Computed values

Al5InAs6 (aluminum indium arsenide) (Cm, #8); HSE06; computed VBM–CBM gap: 2.1 eV
Cs2LiCl3 (cesium lithium chloride) (Cmcm, #63), (110) surface plane, 4.2 Å thin film; PBE; computed VBM–CBM gap: 4.5 eV
ferroelectric LiNbO3 (R3c), (11-20) surface, 10.3 Å film; HSE06@PBE; computed VBM–CBM gap: 5.1 eV [experiment: bulk LiNbO3 (trigonal, R3c): band gap 4.0 eV]
CdZnS2 (R3m), (11-20) surface, 3.9 Å film; HSE06@PBE; computed VBM–CBM gap: 3.4 eV
GeSb2SeTe3 (Cm, #8), 2D form, 1L; HSE06@PBE; computed VBM–CBM gap: 0.5 eV
wurtzite SnC (P63mc, #186); PBE0@PBE; computed VBM–CBM gap: 2.5 eV
LaScBi2Al4O12 (P-42m, #111); HSE06; computed VBM–CBM gap: 3.7 eV
MnFeAs (manganese iron arsenide) (P-62m, #189); PBE+rVV10L; computed VBM–CBM gap: 0.0 eV
Ba6SiGeI4 (010) surface (Fdd2, #43), 3.6 Å thin film; PW91; computed VBM–CBM gap: 0.9 eV
Ni3Al4 (C2/m), (001) surface, 18.6 Å film; r2SCAN; computed VBM–CBM gap: 0.0 eV
CdZnSSe (11-20) surface (P3m1, #156), 6.1 Å thin film; HSE06@PBE; computed VBM–CBM gap: 2.8 eV [experiment: Cd0.5Zn0.5S0.5Se0.5 (wurtzite, P63mc): band gap 2.45 eV (film, 300 K, optical transmission)]
Cs2YAgF6 (Fm-3m); PBE; computed VBM–CBM gap: 3.4 eV
ordered Hf0.5Ti0.5O2 (010) surface (P21/m, #11), 5.8 Å thin film; PBEsol; computed VBM–CBM gap: 4.1 eV [experiment: Hf0.5Ti0.5O2 (orthorhombic, Pbcn): optical gap 3.42 eV (film, annealed, indirect allowed transition, XPS Hf:Ti 0.38:0.62, optical absorption)]
NiBr2 (R-3m); PBE+D3(BJ); computed VBM–CBM gap: 0.6 eV [experiment: band gap 3.5 eV (single crystal, 100 K, photoconductivity)]
ordered Sn0.5Ge0.5O2 (Cmmm, #65); HSE06@PBE; computed VBM–CBM gap: 2.8 eV
MoSi2-type Hf2Cu (I4/mmm), (001) surface, 16.8 Å film; PBE; computed VBM–CBM gap: 0.0 eV
As (Cmce, #64), 2D form, 4L; LDA; computed VBM–CBM gap: 0.0 eV [experiment: bulk As (black arsenic, Cmce): band gap 0.3 eV (direct, bulk)]
α-quartz GeO2 (0001) surface (P3221, #154), 7.7 Å thin film; PBEsol; computed VBM–CBM gap: 2.5 eV [experiment: bulk GeO2 (hexagonal, quartz type, P3121): band gap 6.6 eV]
In2SeS (R3m), sheet, 1 layer; PBE0@PBE; computed VBM–CBM gap: 3.2 eV
stishovite (SiO2) (P42/mnm, #136); HSE06@PBE; computed VBM–CBM gap: 7.6 eV [experiment: optical gap 8.75 eV (single crystal, 290 K, optical absorption threshold)]
ordered MoS1.5Se0.5 (Pmn21, #31), 2D form, 1L; HSE06@PBE; computed VBM–CBM gap: 2.3 eV [experiment: MoS1.5Se0.5 (alloy, P63/mmc): optical gap 1.79 eV (1 layer, photoluminescence)]
HfWO5 (hafnium tungsten oxide) (Pmc21, #26); SCAN; computed VBM–CBM gap: 1.2 eV
PdCoNi5AgIn4 (Pmm2, #25); PBE; computed VBM–CBM gap: 0.0 eV
TiNiGe2 (Pmn21); PBEsol; computed VBM–CBM gap: 0.0 eV
CdI2-type HfS2, 2D form, 2L; HSE06; computed VBM–CBM gap: 1.9 eV [experiment: HfS2 (P-3m1): band gap 2.06 eV (an indirect gap, at 20 K, by optical transmittance and thermoreflectance, on a single crystal)]
MgS (magnesium sulfide), thin (001)-oriented layer, about 10 Å thick, with cadmium in place of the outermost magnesium; HSE06@PBE; computed VBM–CBM gap: 1.2 eV
ZnO (F-43m); PBE0@PBE; computed VBM–CBM gap: 3.1 eV [experiment: band gap 3.27 eV (zinc blende)]
InSc4GaN6 (indium scandium gallium nitride) (Cmmm, #65); r2SCAN; computed VBM–CBM gap: 0.9 eV
Li3AlGa2O6 (lithium aluminum gallium oxide) (C2/m, #12); HSE06@PBE; computed VBM–CBM gap: 3.5 eV
Al2Cl5F, 2D form; PBE; computed VBM–CBM gap: 5.3 eV
monoclinic Li2ZrO3 (010) surface, 4.5 Å thin film; HSE06@PBE; computed VBM–CBM gap: 3.6 eV [experiment: bulk Li2ZrO3 (C2/c): smallest direct gap 5.5 eV (powder, UV-vis diffuse reflectance)]
Ba2ScTaS6 (barium scandium tantalum sulfide) (R-3, #148); PBE; computed VBM–CBM gap: 0.8 eV